Simulation summary

When Ba₂HfSe₄ (P2₁/m) ([100], [010] shear strain component = +2.25%) is calculated with DFT-HSE06 (remark: doubtful), the harmonic average of the effective mass of holes over crystal directions is 1.385 m_0.
When CdSrSc4O8 (P-31m) is calculated with DFT-HSE06, the calculated minimum direct band gap is 2.053 eV.
When C₂Cl₄N₃P (Cmcm) (under biaxial strain of +1% in the (001) plane) is calculated with M06-2X, the calculated minimum direct band gap is 7.615 eV.
We ran HSE12 on MnPd₈ (I4/mmm) ((110)-plane biaxial strain: -1.5%, cell clamped out of plane) and found that its DOS near EF (about ±0.2 eV) is 0.361 states/eV per atom, its spin polarisation near the Fermi level is -57.02 % and its highest spin magnetic moment among all atomic sites is 4.442 μB.
We ran r²SCAN+D3(BJ) on C6H2F4 (P21/c) (at 2 GPa) and found that its lowest optical phonon frequency at Γ (imaginary shown as negative) is 47.79 1/cm.
We ran r²SCAN+SOC on FeCo₂Ga (Fm3̄m) (under biaxial strain of +1.6% in the (001) plane) and found that its DOS near EF (about ±0.2 eV) is 0.431 states/eV per atom, its highest spin magnetic moment among all atomic sites is 2.927 μB and its magnitude of the largest atomic orbital magnetic moment is 0.041 μB.
When GaAl₂As₃ (P3m1) (under biaxial strain of +1.2% in the (0001) plane) is calculated with PET-OMat-S+D3(BJ) (machine-learned potential), the V/N is 23.2 Å^3/atom.
When TaW6Cu (P4/mmm) is calculated with DFT-PBEsol, the DOS near EF (about ±0.2 eV) is 0.606 states/eV per atom, the G_VRH is 101.5 GPa, the Hill-averaged Young's modulus is 272.0 GPa, the C11 is 438.3 GPa, the C12 is 169.8 GPa and the C13 is 238.5 GPa.
We ran OFR2 on L12 trinickel aluminide ((001)-plane biaxial strain: +2%, cell clamped out of plane) and found that its DOS near EF (about ±0.2 eV) is 0.732 states/eV per atom, its avg. Fermi velocity vF is 2.660 10⁵ m/s, its spin polarisation near the Fermi level is -58.07 % and its highest spin magnetic moment among all atomic sites is 0.299 μB. Measurements on unstrained Ni3Al (cubic Cu3Au type (L1_2), Pm-3m) find an ordered moment of 0.075 μB (for Ni, magnetisation).
When BaGd2Se3 (C2/m) is calculated with DFT-PBEsol, the shortest Ba nearest-neighbour distance is 3.189 Å and the longest Ba–X distance (X = first-shell neighbor) is 3.191 Å.
When Na₂AgTlF₆ (R3) (under biaxial strain of -3% in the (112̄0) plane) is calculated with DFT-HSE06, the V/N is 15.0 Å^3/atom.
When OsHBr₂Cl₄ (C2/m) (under biaxial strain of -1% in the (100) plane) is calculated with HSE06+D3, the highest spin magnetic moment among all atomic sites is 2.087 μB, the E(ε) − E(0) is 0.521 meV per atom and the half-trace of the in-plane stress tensor (compression negative) is -0.223 GPa.
We ran DFT-PBEsol on Co2PtNi (P4/mmm) (-2.4% biaxial strain in the (001) plane) and found that its lattice parameter a is 3.492 Å, its c lattice constant is 3.745 Å, its crystal density is 13.51 g cm⁻³, its mean nearest-neighbour (NN) spacing is 2.470 Å, its shortest Pt nearest-neighbour distance is 2.470 Å and its longest Pt–X distance (X = first-shell neighbor) is 2.560 Å.
We ran DFT-r2SCAN on BaYO₆I (P312) and found that its harmonic average of the effective mass of holes over crystal directions is 1.581 m_0, its G_VRH is 32.63 GPa, its Hill-averaged Young's modulus is 86.07 GPa, its C11 is 168.3 GPa and its C12 is 96.28 GPa.
When TiVIr6 (P-6m2) (at 5 GPa) is calculated with HSEsol, the calculated electronic band gap is 0.00 eV.
When LaY₂O₄I (P4/mmm) is calculated with DFT-PBEsol (remark: doubtful), the harmonic average of the effective mass of holes over crystal directions is 1.471 m_0.
When InB₃N₂As₂ (Pmm2) is calculated with rev-vdW-DF2 (remark: doubtful: the gap is so narrow that the bands may be inverted), the CBM effective mass is 0.08 m_0.
When SnTeS₄ (P2/m) ([100], [010] shear strain component = +1.5%) is calculated with DFT (LDA), the CBM effective mass is 0.43 m_0.
When YLiGa (C2/m) is calculated with HSE12s+SOC, the DOS near EF (about ±0.2 eV) is 0.433 states/eV per atom.
When CaRh₃Sn₂ (P6/mmm) is calculated with DFT-HSE06, the G_VRH is 66.86 GPa, the Hill-averaged Young's modulus is 170.4 GPa, the C11 is 180.1 GPa, the C12 is 60.16 GPa, the C13 is 105.3 GPa and the C33 is 290.2 GPa.
We ran WC on Sc2TiGe (Cmcm) (on the lattice of TiNb2Ge) and found that its magnetization M is 0.57 μB per atom.
We ran TASK on AtBr₂Cl (Cmc2₁) and found that its harmonic average of the effective mass of holes over crystal directions is 1.696 m_0.
When Zn₂SbMn₃O₈ (R3̄m) is calculated with DFT-r2SCAN (remark: not the ground state), the E_form is -1.79 eV/atom.
When Y₂CuAgSe₄ (C2/m) (100% unlike-species pairs, C2/m ordering) is calculated with optB88-vdW (remark: doubtful: it includes the strain energy of another functional's geometry), the E_form is -1.27 eV/atom.